Simulation summary

Q: What does r2SCAN give for ThSbAs in Pnma?
A: The atomic volume is 27.1 Å³/atom.

Task: estimate the PBEsol result for barium niobium oxide (Ba2NbO4) in I4/mmm.
Answer: atomic volume 15.7 Å³/atom

Task: estimate the r2SCAN result for Ba2ZnTeO6 in Fm-3m.
Answer: atomic volume 13.5 Å³/atom

Task: estimate the HSE06 result for zinc tungsten nitride (ZnWN2) in P63mc.
Answer: atomic volume 10.4 Å³/atom

Task: estimate the r2SCAN result for intermetallic LiMgIn2 in I4/mmm.
Answer: atomic volume 21.4 Å³/atom

Q: What does HSE06+D3 give for tetragonal AgI?
A: The atomic volume is 29.3 Å³/atom.
Experiment gives AgI (P6mm) a volume of 34.45 Å³/atom (diffraction).

Task: estimate the r2SCAN result for sodium iridium arsenide (Na3Ir4As4) in I-43m.
Answer: atomic volume 19.3 Å³/atom

Task: estimate the rev-vdW-DF2 result for Ge4Te2SeS in Cm.
Answer: atomic volume 24.8 Å³/atom

Q: What does r2SCAN give for NaScTi2O6 in Pc?
A: The atomic volume is 10.4 Å³/atom.

Q: What does r2SCAN give for copper aluminum chloride (CuAlCl4) in I-4?
A: The atomic volume is 25.0 Å³/atom.
Experimentally, CuAlCl4 (Pna21) has a volume of 25.06 Å³/atom (293 K, diffraction).

Q: What does r2SCAN+rVV10 give for CsLiS in P4/nmm?
A: The atomic volume is 25.4 Å³/atom.

Q: What does HSE06 give for CsSb(BO3)2 in R-3?
A: The atomic volume is 14.5 Å³/atom.